Simulation summary

Compound & Symmetry & Case & experimental value & Functional & Remark & Result \\
\hline
beta-silicon nitride & P63/m & +0.75% uniaxial strain along [0001] & unstrained Si3N4 (P63/m): highest zone-centre phonon 1047 cm⁻¹ (Raman) & non-SCC DFTB (tight binding) & without LO-TO splitting & top optical phonon 1139 cm-1 \\
Fe3Co5 & Pmm2 & - & - & MEAM (force field) & - & volume 11.4 Å³/atom \\
wurtzite aluminum nitride & - & +2.4% uniaxial strain along [0001] & unstrained AlN (P63mc): electronic permittivity 4.6, refractive index 2.15 (at 413.3 nm) & DFT (PBEsol) & - & lowest optical phonon at the zone centre (negative if imaginary) 229.9 cm⁻¹; mean electronic relative permittivity 4.606; long-wavelength refractive index (mean over directions) 2.146 \\
Ga3TeSeS & - & sheet, +0.75% biaxial strain in its plane & - & DFT (PBE) & - & mean electron mass 0.19 m_e \\
Hf1 N2 Zr1 & P4/mmm & - & - & DFT (PBE) & - & bulk modulus 260 GPa \\
Cs2AgLaCl6 & Fm-3m & - & - & DFT (PBE) & - & density 3.521 g/cm³; mean distance to the nearest neighbour 3.002 Å; lattice constant a 11.10 Å; mean distance from the Ag site to its 6 nearest neighbours 2.770 Å \\
CuPt-ordered In2SbAs & - & -1.2% biaxial strain in the (0001) plane & InAs0.50Sb0.50 (alloy, zinc blende, F-43m): band gap 0.11 eV (film, 5 K, magneto-infrared transmission) & DFT (r2SCAN) & - & theoretical band gap 0.00 eV \\
Co3 Ge2 Nb3 Si1 & P-62m & - & - & PET-OMat-S (machine-learned potential) & - & energy of formation -0.47 eV/atom \\